DFT (LDA) predicts that Ru2RhAl3 (Pmmm) has a cell volume per atom of 12.9 A^3/atom.
revPBE+D3(BJ) predicts that Ga3Al2Sb5 (#160) (remark: doubtful: the cell isn't fully relaxed) has a cell volume per atom of 28.4 A^3/atom.
DFT-PBE predicts that GeSi2N4 (#6) (+1.6% equibiaxial strain in (001)) has a cell volume per atom of 11.5 A^3/atom.
DFT-PBEsol gives Ti3CN2 (C2/m) (Immm order) a cell volume per atom of 9.5 A^3/atom.
DFT (LDA) predicts that Ga2NP (R3m) has a cell volume per atom of 15.3 A^3/atom.
DFT-PBEsol predicts that Pt3IrAl4 (#146) (-2% [0001] uniaxial strain) has a cell volume per atom of 14.2 A^3/atom.
revPBE gives BaCuSnO4 (#107) a cell volume per atom of 14.6 A^3/atom.
PBE+rVV10L gives CdHgBe2S4 (#156) (+1.5% [0001] uniaxial strain) a cell volume per atom of 19.8 A^3/atom.
DFT-r2SCAN predicts that V2O5 (#139) (external pressure of 5 GPa) has a cell volume per atom of 14.7 A^3/atom. Experiment gives V2O5 (Pmmn) at ambient pressure a volume of 12.80 Å³/atom (292 K, diffraction).
DFT-PBEsol predicts that Ti2Pt2SiGe (P-4m2) has a cell volume per atom of 16.9 A^3/atom.
DFT-r2SCAN predicts that Ba2YCu3O8 (#123) has a cell volume per atom of 12.3 A^3/atom.
DFT-r2SCAN gives Y2Sc5N7 (#166) a cell volume per atom of 12.4 A^3/atom.
DFT-PBEsol predicts that Ti3Mo3C2N4 (#164) has a cell volume per atom of 9.9 A^3/atom.
DFT-PBEsol gives Zr2CN (#123) (+2.25% [100] uniaxial strain) a cell volume per atom of 12.4 A^3/atom.
vdW-DF-cx predicts that 1T-TiSe2 (-0.5% equibiaxial strain in (0001)) has a cell volume per atom of 21.5 A^3/atom. Experimentally, unstrained TiSe2 (P-3m1) has a volume of 21.60 Å³/atom (diffraction).
LAK gives Cr3Si (Pm-3n) (-2.4% biaxial strain in the (111) plane) a cell volume per atom of 11.2 A^3/atom. In the lab, unstrained Cr3Si (Pm-3n) shows a volume of 11.81 Å³/atom (diffraction).
DFT-r2SCAN gives YSn3 (#225) a cell volume per atom of 27.5 A^3/atom.
DFT-PBE gives HfTi3Si8 (#38) a cell volume per atom of 14.9 A^3/atom.
PET-OMAD-S (machine-learned potential) predicts that trigonal BaSi2 (external pressure of 1 GPa) has a cell volume per atom of 24.1 A^3/atom. When BaSi2 (P-3m1) at ambient pressure is measured, the volume is 25.20 Å³/atom (diffraction).
DFT-PBEsol gives CdMnTe2 (Pmmm) a cell volume per atom of 24.9 A^3/atom.
DFT-PBEsol gives EuPb3 (#123) a cell volume per atom of 28.6 A^3/atom. In experiments on EuPb3 (Pm-3m), the volume is 29.74 Å³/atom (diffraction).
PET-OMAD-S (machine-learned potential) predicts that Hf4VTa5Si6 (P3) has a cell volume per atom of 16.3 A^3/atom.
DFT-PBE gives SiGeC4As8 (P-43m) a cell volume per atom of 74.1 A^3/atom.
DFT-PBEsol predicts that HgZnSeTe (#156) (-1.5% equibiaxial strain in (11-20)) has a cell volume per atom of 28.0 A^3/atom.